## SbSiTe3 [R-3]
r²SCAN results
volume: 34.2 Å³/atom

## AcAlO$_3$ [Pm-3m]
r²SCAN results
volume: 11.5 Å³/atom

## YInO3 [P63cm]
HSE results
volume: 13.9 Å³/atom
experiment: volume 13.86 Å³/atom (diffraction)

## NaNbO$_2$ [P6$_3$/mmc]
r2SCAN+rVV10 results
volume: 10.8 Å³/atom
experiment: volume 11.01 Å³/atom (diffraction)

## Th$_4$AlAs$_3$ [P2/c]
r2SCAN+rVV10 results
volume: 27.7 Å³/atom

## ErMn$_2$Ge$_2$ [I4/mmm]
r²SCAN results
volume: 17.7 Å³/atom

## Sr$_3$Si$_4$P$_6$ [P-1], no spin
r²SCAN results
volume: 22.6 Å³/atom

## Cs$_2$CoPd$_2$S$_4$ [Fmmm]
HSE results
volume: 26.9 Å³/atom